Calculated properties

## Cr10WMo [P-1]
GGA-PBEsol results
volume: 11.9 Å³ per atom

## HgNa4P2 [R-3m], uniaxially strained by -0.75% along [0001]
GGA-PBEsol results
remark: without LO-TO splitting
top optical phonon: 344 cm⁻¹
measured: unstrained HgNa4P2 (R-3m): highest zone-centre phonon = 350 cm⁻¹ (powder, far-infrared absorption)